Calculated properties

C10H8 (space group P21/c); rVV10; average volume per atom: 9.2 Å3/atom [expt.: volume = 9.50 Å³/atom (80 K, diffraction)]
CrTiF5 (space group Immm); hybrid DFT (HSE06) (remark: doubtful: it includes the strain energy of another functional's geometry); enthalpy of formation: -3.25 eV/atom